First-principles data

PET-OMat-S (machine-learned potential) gives Br3CoLa3 in Pm-3m, no. 221 (remark: without LO-TO splitting) a top zone-centre optical mode of 168 cm-1.

RPBE gives B6InSb7 in R3m, no. 160 an average DOS within approximately ±0.4 eV of the Fermi level of 0.199 states/eV per atom.

GGA-PBEsol gives BaFe2I2P2 in Immm, no. 71 a lattice parameter a of 5.091 Å, a cell length b of 7.093 Å, a lattice constant c of 9.997 Å, a mass per unit volume of 5.196 g/cm³, an average nearest-neighbor distance of 2.386 Å and a shortest P nearest-neighbour distance of 2.091 Å.

GGA-PBE predicts that TaWCSi in R3m (on the lattice of TaNbCSi) has an average nearest-neighbor distance of 2.304 Å and an average distance from the W site to its 3 nearest neighbors of 2.134 Å.

r2SCAN+rVV10 gives HfN4Zr3 in P4/mmm, no. 123 ((001) plane strained biaxially by +2.4%) (remark: doubtful: it includes the strain energy of another functional's geometry) a strain energy per atom of 31.96 meV per atom.

revTPSS gives GeO8Si3 in P3m1, no. 156 (remark: doubtful: it includes the strain energy of another functional's geometry) a heat of formation of -2.49 eV atom⁻¹.

r²SCAN predicts that BInPSb in R3m, no. 160 has a volume of 21.9 Å3/atom.

GGA-PBEsol predicts that AlCd2Pd in Pm, no. 6 has a mass per unit volume of 8.146 g/cm³, an average nearest-neighbor distance of 2.653 Å, a lattice parameter a of 6.786 Å, a cell length b of 3.171 Å, a lattice constant c of 6.815 Å and a lattice parameter β (conventional cell) of 95.21 °.

Experimentally, Ag2CdMg (Fm-3m) has a volume of 18.29 Å³/atom (diffraction). r²SCAN predicts that Ag2CdMg in Fm-3m, no. 225 has a volume of 18.3 Å3/atom.

GGA-PBE gives BAlNSb in Pmc21 a heat of formation of -0.14 eV atom⁻¹.

GGA-PBE predicts that As3Au in P4/mmm, no. 123 has a computed band gap of 0.00 eV.

GW (G0W0 from PBE) predicts that Hf2O6SnSr in P4/mmm, no. 123 has a computed smallest direct gap of 4.028 eV.

PW91 predicts that Co3NiSi8 in Pmmm (+1% uniaxial strain along [001]) has an average DOS within approximately ±0.4 eV of the Fermi level of 0.277 states/eV per atom.

PET-OMat-S (machine-learned potential) gives Fe3Ni5Pt2 in C2/m, no. 12 an incompressibility of 259 GPa.

Experiment gives unstrained BP (F-43m) a volume of 11.77 Å³/atom (diffraction). SCAN predicts that wurtzite BP ((0001) plane strained biaxially by -0.5%) has a volume of 11.4 Å3/atom.

LDA predicts that Co3Fe4Ni in Cmmm, no. 65 ((001) plane strained biaxially by -1.5%) has a computed band gap of 0.00 eV.